ThTl (Pbcm): theory against experiment

Volume
- calculated, r2SCAN: 29.89 Å³/atom
- lab: 29.21 Å³/atom (diffraction)